Simulation summary

Fe$_{4}$Ti$_{2}$SiGe in No. 129, (2+2) SL | PBEsol | E$_{form}$ -0.69 eV/atom
Al6N3P2As in Pm | SevenNet-0 (machine-learned potential) | E$_{form}$ -0.73 eV/atom
LiBS$_{2}$ in No. 122 | r2SCAN+D4 | E$_{form}$ -0.99 eV/atom
Lu$_{2}$TaNbO$_{8}$ in No. 2, (2+2) SL | PBEsol | E$_{form}$ -3.25 eV/atom
Ga2TeSe, sheet | PBEsol+D3(BJ) | E$_{form}$ -0.27 eV/atom
TaMoC$_{2}$ in No. 187, (2+2) SL | PBEsol | E$_{form}$ -0.23 eV/atom
TaMnNi$_{2}$ in No. 139 | MS-B86bl | E$_{form}$ -0.23 eV/atom
delafossite AgScO2 in R-3m | PBEsol | E$_{form}$ -2.32 eV/atom
B2 RhAl in No. 221 | MS2 (remark: doubtful: it includes the strain energy of another functional's geometry) | E$_{form}$ -1.09 eV/atom [experiment: formation enthalpy -212.7 kJ/mol, or -1.102 eV/atom (powder, direct synthesis calorimetry)]
half-Heusler TmPtSb | MACE-MPA-0 (machine-learned potential) | E$_{form}$ -1.23 eV/atom
MgAsP in No. 21, (2+2) SL | HSE06 | E$_{form}$ -0.42 eV/atom
Bi$_{2}$VSbO$_{8}$ in No. 13, (2+2) SL | LDA (remark: doubtful: it includes the strain energy of another functional's geometry) | E$_{form}$ -1.96 eV/atom
Sc$_{2}$Co$_{3}$Ir$_{3}$B$_{4}$ in No. 191, (1+1) SL | PET-OMat-S (machine-learned potential) | E$_{form}$ -0.53 eV/atom
CoZnSn in No. 38 | PBEsol | E$_{form}$ -0.10 eV/atom
Sr$_{2}$LiCuP$_{2}$ in No. 25, (2+2) SL | rMS-RPBEl | E$_{form}$ -0.84 eV/atom
LaAsTe in No. 62 | AM05 (remark: doubtful: it includes the strain energy of another functional's geometry) | E$_{form}$ -1.26 eV/atom